Simulation summary

rhombohedral Y6UO12 (R-3); r2SCAN meta-GGA; volume: 14.1 Å³ per atom
rhombohedral LiRh2Bi6 (R-3); r2SCAN+D4; volume: 25.7 Å³ per atom
monoclinic Na2CrCl4 (P21/c); r2SCAN meta-GGA; volume: 22.5 Å³ per atom; vs experimental value: volume = 22.69 Å³/atom (diffraction)
monoclinic Ba3Sb2B2Se8 (C2/m); r2SCAN+rVV10; volume: 29.0 Å³ per atom
Li8Al3As (I-4m2); DFT (PBE); volume: 15.7 Å³ per atom
orthorhombic Ca2ZnSi3 (Fmmm); r2SCAN meta-GGA; volume: 20.7 Å³ per atom
tetragonal KCuFeS2 (I-4m2); r2SCAN meta-GGA; volume: 19.8 Å³ per atom
monoclinic Na5Hg2 (C2/c); DFT (PBE); volume: 30.9 Å³ per atom
BaCe2VN5 (Immm); r2SCAN meta-GGA; volume: 14.4 Å³ per atom
Ra2GaF7 (C2/m); r2SCAN+rVV10; volume: 16.6 Å³ per atom
orthorhombic Ce2Ru5Ge4 (Fmmm); r2SCAN meta-GGA; volume: 18.3 Å³ per atom
monoclinic CsLi2CuF5 (C2/c); r2SCAN meta-GGA; volume: 16.9 Å³ per atom
V5F12 (P-1); r2SCAN+rVV10; volume: 12.2 Å³ per atom
monoclinic Fe3O5 (C2/c); r2SCAN+U; volume: 10.1 Å³ per atom
P2NBr7 (C2/m); r2SCAN+rVV10; volume: 31.8 Å³ per atom
tetragonal ordered InSb0.25P0.75 (P-4m2); r2SCAN meta-GGA; volume: 27.9 Å³ per atom
CeNiSi2 (Cmcm); r2SCAN meta-GGA; volume: 17.1 Å³ per atom
hexagonal Ti5P3 (P63/mcm); DFT (PBE); volume: 14.5 Å³ per atom
hexagonal CsScO2 (P63/mmc), spin-paired calculation; DFT (PBE); volume: 16.4 Å³ per atom
Mn2B (I4/mcm), no spin; DFT (PBE); volume: 8.8 Å³ per atom; vs experimental value: Mn2B (I4/mcm): volume = 9.29 Å³/atom (diffraction)
cubic Mn2CrO4 (Fd-3m); r2SCAN+U; volume: 11.2 Å³ per atom
triclinic Ca3Y2Hf3O12 (P1); r2SCAN meta-GGA; volume: 13.1 Å³ per atom
Hf3Pb2C2 (R-3m), no spin; r2SCAN meta-GGA; volume: 18.7 Å³ per atom
Mn2FeGe (F-43m); r2SCAN meta-GGA; volume: 12.9 Å³ per atom
orthorhombic CsMnPdCl5 (Imma); DFT (PBE); volume: 40.6 Å³ per atom
cubic MnCoRhSi (F-43m); r2SCAN meta-GGA; volume: 12.2 Å³ per atom
Nd2LuO4Br (P4/nbm); DFT (PBE); volume: 18.8 Å³ per atom
cubic Ba2NiRuO6 (Fm-3m); r2SCAN meta-GGA; volume: 12.8 Å³ per atom
hexagonal HfNiBe4 (P-6m2); r2SCAN meta-GGA; volume: 10.7 Å³ per atom
Cr2AsO6 (P312); r2SCAN meta-GGA; volume: 9.4 Å³ per atom
tetragonal NaAgHgO2 (I4mm); r2SCAN meta-GGA; volume: 15.6 Å³ per atom
HgVCl3 (P63/mmc); r2SCAN+U; volume: 26.6 Å³ per atom